According to r2SCAN, InAlSb2 (space group R3m) has a hole mass (harmonic mean over directions) of 0.103 m_e. At the MACE-MPA-0 (machine-learned potential) level, Co3Ni4Sn4 (space group P3m1) shows an elastic constant C44 of 28.55 GPa, a Poisson's ratio (Hill average) of 0.386, a longitudinal speed of sound in a polycrystal of 4.560 km/s, a transverse speed of sound in a polycrystal of 1.964 km/s and an elastic Debye temperature of 270.3 K. According to LDA, a sheet of GaS (+3% biaxial strain in its plane) has an electron affinity of 4.8 eV. At the LDA level, Al$_2$SeS (space group P$\bar{3}$m1) (same cell size and shape as Ga$_2$SeS) shows an elastic constant C33 of 52.01 GPa, an elastic constant C44 of 12.44 GPa and a Poisson's ratio (Hill average) of 0.256. At the PBE+U level, Li$_3$CoB$_3$O$_7$ (space group P$\bar{1}$) shows a formation energy of -2.5 eV per atom. According to HSEsol, Cd5S3Se2 (space group R3m) (+3% biaxial strain in the (0001) plane) has a theoretical band gap of 1.6 eV. At the PBEsol level, Al$_4$HfZrC$_5$ (space group R3m) (-0.75% equibiaxial strain in (0001)) shows a volume of 12 Å³ per atom. According to PBE, Ti$_2$CSi (space group R$\bar{3}$m) (remark: doubtful: it includes the strain energy of another functional's geometry) has a formation energy of -0.7 eV per atom. In the lab, RbHSO4 (P21/c) shows a formation enthalpy of -1145 kJ/mol (298 K). At the MACE-MPA-0 (machine-learned potential) level, RbHSO4 (space group P21/c) shows a formation energy of -1.7 eV per atom. At the PBEsol level, a sheet of ZrPtSSe3 (remark: doubtful) shows an electron affinity of 4.9 eV. At the PBE level, Ni$_2$InSn (space group Fm$\bar{3}$m) (+2% equibiaxial strain in (001)) shows a density of states within about 0.2 eV of the Fermi level of 0.348 states/eV per atom, a mean Fermi velocity of 7.455 10⁵ m/s, an energy relative to the unstrained cell of 3.929 meV/atom and a mean in-plane stress, positive in tension of 2.208 GPa. Experimentally, unstrained TiCu (P4/mmm) has a volume of 14.08 Å³/atom (diffraction). According to PET-OMat-S (machine-learned potential), delta-TiCu (ε_[100] = +1.2%, uniaxial) has a volume of 14 Å³ per atom.